formula & space group & case & lab value & theory & remark & result \\
\hline
ZrGeO4 (zirconium orthogermanate) & I41/a & - & bulk modulus = 238 GPa & the RPA on the bulk modulus (on r2SCAN's orbitals) & - & bulk modulus by the RPA 236 GPa \\
Li6NI3 & Fm-3m & (110) facet & - & DFT-r2SCAN & perhaps lowered by a distortion & surface energy 0.2 J/m² \\
Cu2RhTiO6 & P21 & - & - & DFT-r2SCAN & - & formation energy -1.5 eV per atom \\
Sr3Co2O5Br2 & Cmce & - & - & r2SCAN+U+rVV10 & - & calculated least direct gap 1.83 eV \\
ZnTe (zinc telluride) & P4/nmm & - & ZnTe (F-43m): bulk modulus = 51 GPa & r2SCAN+rVV10 & - & bulk modulus 22 GPa \\
CoAlCrO4 & Imma & - & - & r2SCAN+U & - & formation energy -2.5 eV per atom \\
CoGaGe2 & P2/c & - & - & DFT-r2SCAN & - & density 7.33 g/cm³; energy above competing phases 40 meV/atom; cohesive energy 3.89 eV/atom; states at Fermi level 0.31 per eV per atom \\
ZnSn2SiO5 & P21 & - & - & r2SCAN+rVV10 & - & magnetic moment 0.0 μB per atom \\
FeSbAs & Pmn21 & - & - & DFT-r2SCAN & - & largest atomic moment 2.01 μB; magnetisation 0.00 T; size of the spin polarisation at Fermi level 0.00 %; lead of parallel spins over the best other order -21 meV per magnetic atom \\
FeP2TeO8 & P-1 & - & - & r2SCAN+U & - & formation energy -2.0 eV per atom \\
Heusler Co2VSi & - & (110) facet & - & DFT-r2SCAN & - & work function 4.7 eV \\
Au2HfO5 & Fdd2 & - & - & DFT-r2SCAN & - & magnetic moment 0.0 μB per atom \\
Cu8Fe4Sc4Ti2O21 & P1 & - & - & r2SCAN+U & the magnetic order is undecided & magnetic moment 0.2 μB per atom \\
Ta3N2 & P63/mcm & - & - & DFT-r2SCAN & - & formation energy -0.9 eV per atom \\
hexagonal P4O10 & R3c & - & P4O10 (amorphous): optical gap = 8.6 eV (UV absorption edge) & r2SCAN+rVV10 & - & calculated band gap 6.5 eV \\
Cu2SeO6 & P-1 & - & - & r2SCAN+rVV10 & the magnetic order is undecided & largest atomic moment 0.65 μB; magnetisation 0.00 T; lead of parallel spins over the best other order -17 meV per magnetic atom \\